In the lab, SnS (Pnma) shows a smallest direct gap of 1.3 eV (alpha-SnS, orthorhombic Pnma, single crystal, 300 K, spectroscopic ellipsometry). Within HSE06, α-SnS is found to have a computed direct band gap of 1.679 eV.
Within SG4, tetragonal ordered CoGa0.5Al0.5 (P4/mmm) is found to have a near-Fermi-level density of states (DOS, window half-width ≈ 0.2 eV) of 0.583 states/eV per atom and an average band velocity magnitude at EF of 2.465 10⁵ m/s.
Within optB88-vdW, rhombohedral silver indium tin antimonide Ag2InSnSb2 (R3m) is found to have an E_form of 0.08 eV per atom.
monoclinic ordered In0.625Al0.125Ga0.25N (Cm) was studied in r2SCAN, where its largest normal-mode wavenumber at the simulation cell's Brillouin-zone center equals 691.1 cm⁻¹ and its excess enthalpy over a mechanical mixture of Cm In5Al3N8 and Cm In5Ga3N8 equals 1.641 meV per atom.